Calculated properties

Within DFT-PBE, C49 TiSi2 ((010) biaxial strain, ε = +1.5%) is found to have an a of 3.600 Å, a b-axis length of 13.43 Å, a unit cell dimension c of 3.632 Å, a theoretical density of 3.935 g/cm³, a mean NN distance of 2.532 Å and a d_min(Si–first shell) of 2.419 Å. Experimentally, TiSi2 (Cmcm) has a = 3.55, b = 13.49, c = 3.55 Å (film, X-ray diffraction, on the paper's own axes). Experimentally, unstrained TiSi2 (C49, Cmcm) has a density of 3.85 g/cm³ (X-ray).

ordered In2S1.5Se1.5 [P2/m] ((001) biaxial strain, ε = +1.5%) was studied in SevenNet-0+D3(BJ) (machine-learned potential), where its cell volume per atom equals 24.4 Å³ per atom.

Co2 Pt2 Sb1 Sn1 [R3m] was studied in PET-OMat-S (machine-learned potential), where its cell volume per atom equals 19.0 Å³ per atom.

SnGeO4 [Pmn21] (-2.4% biaxial strain in the (001) plane, other dimensions held) was studied in HSE06@PBE, where its calculated band gap equals 3.02 eV.

Within PBEsol0, PbSrTi2O6 [P4mm] is found to have a calculated band gap of 3.96 eV. Experimentally, Pb0.5Sr0.5TiO3 (alloy) has an optical gap of 3.55 eV (film).

Within GFN1-xTB (tight binding), N8 Pb1 Si5 [Pm] is found to have a frequency of the lowest Γ-point optical mode (negative values denote imaginary frequencies) of 70.31 cm-1.

As1 B3 Sb2 [Imm2] ((001) biaxial strain, ε = +1.5%) was studied in TASK, where its electron effective mass m* equals 0.28 m_e.

Within DFT-PBEsol, Hf1 Pt3 S8 [C2/m] (in the HfPt3Se8 lattice) is found to have a calculated minimum direct band gap of 0.959 eV.

Within DFT-PBE, As1 Li1 Ni1 O4 [I-4] is found to have a density of electronic states g(E) within roughly 0.2 eV on either side of the Fermi level of 0.749 states/eV per atom, a spin polarization P close to the Fermi level of -100 % and a maximum spin magnetic moment on a single atom of 1.566 μ_B.

Se5 V2 [I4/mmm] (under 3 GPa pressure) was studied in DFT-PBEsol, where its a equals 6.374 Å, its unit cell dimension c equals 10.85 Å, its theoretical density equals 3.742 g/cm³, its mean NN distance equals 2.266 Å and its smallest separation between any vanadium atom and another atom equals 2.208 Å.

ordered ZnS0.5Te0.5 [P3m1] was studied in GW (G0W0 from PBEsol), where its calculated minimum direct band gap equals 1.111 eV.

Na2MnCl4 [Pbam] was studied in LDA+U, where its net magnetization equals 0.71 μB/atom.

Within DFT-PBE, MnRuCo2Pt2Ni2 [P4/mmm] (-3.6% biaxial strain in the (001) plane) is found to have a cell volume per atom of 12.5 Å³ per atom.

Sb2 Te3 [R-3m] was studied in DFT (LDA) (remark: without LO-TO splitting), where its ω_max(Γ) equals 169 cm-1. When Sb2 Te3 (R-3m) is measured, the highest zone-centre phonon is 165 cm⁻¹ (rhombohedral, Raman spectroscopy).

B4 Nb1 Ti1 [P6/mmm] was studied in DFT (LDA), where its cell volume per atom equals 8.5 Å³ per atom.

NiAs-type AuSn was studied in DFT-PBEsol, where its ΔHf equals -0.21 eV per atom. Experimentally, it has a formation enthalpy of -30.5 kJ/mol (hexagonal, 298 K).

ordered CdSe0.5Te0.5 [P4/mmm] was studied in DFT-r2SCAN, where its density of electronic states g(E) within roughly 0.2 eV on either side of the Fermi level equals 0.284 states/eV per atom and its mean Fermi velocity ⟨vF⟩ equals 4.075 10⁵ m/s.

Within DFT-r2SCAN, wurtzite GaAs [P63mc] (+0.75% uniaxial strain along [0001]) is found to have a calculated band gap of 0.88 eV. Experiment gives GaAs (phase not stated) a band gap of 1.42 eV (approximate, undoped).

Within DFT (LDA), ordered AlSe0.5S0.5 [P-6m2] ((0001) biaxial strain, ε = -3.6%) is found to have a calculated band gap of 1.38 eV.

α-GeTe [R3m] was studied in SCAN, where its frequency of the lowest Γ-point optical mode (negative values denote imaginary frequencies) equals 77.30 cm-1.

Within DFT-PBEsol, C2 Hf1 Ta1 [R-3m] is found to have an in-plane ρλ product of 10.37 10⁻¹⁶ Ω m² and a ρλ along the c-axis of 9.457 10⁻¹⁶ Ω m².

C1 Hf1 N1 Zr1 [R3m] ((0001) biaxial strain, ε = +1%) was studied in DFT-PBE, where its cell volume per atom equals 12.5 Å³ per atom.

ordered Mg0.75Zn0.25O [P4/mmm] was studied in DFT (LDA), where its ΔHf equals -2.76 eV per atom.

Within MACE-MPA-0 (machine-learned potential), Sr2HfTiO6 [I4/m] (-3% biaxial strain in the (001) plane) is found to have a cell volume per atom of 12.6 Å³ per atom.